At the r2SCAN meta-GGA level, Ru2TaSn (No. 139) shows a volume of 16.1 Å³/atom.
According to DFT-LDA, Mg2Pd (No. 62) has a volume of 16.7 Å³/atom.
According to r²SCAN+rVV10, LiSnBr3 (Cm) has a volume of 29.6 Å³/atom.
According to r2SCAN meta-GGA, Ga4GeSiS4 (No. 160) has a volume of 22.5 Å³/atom.
At the r2SCAN meta-GGA level, SrSiP2 (No. 122) shows a volume of 23.0 Å³/atom.
According to r2SCAN meta-GGA, Na2Zn(N3)4 (No. 121) has a volume of 19.2 Å³/atom.
At the r2SCAN meta-GGA level, LiMgIr2 (Imm2) shows a volume of 14.0 Å³/atom.
At the r²SCAN+rVV10 level, sodium trifluoroberyllate (No. 167) shows a volume of 11.9 Å³/atom.
According to r2SCAN meta-GGA, KLu2Zn4Ge2 (P-3m1) has a volume of 21.4 Å³/atom.
According to DFT (PBE), LaYFe4B4 (P4/mmm) has a volume of 13.0 Å³/atom.
According to r²SCAN+rVV10, K2ZnO2 (No. 72) has a volume of 16.4 Å³/atom.
At the r2SCAN meta-GGA level, O3-NaRhO2 shows a volume of 10.7 Å³/atom. In experiments on NaRhO2 (R-3m), the volume is 10.75 Å³/atom (diffraction).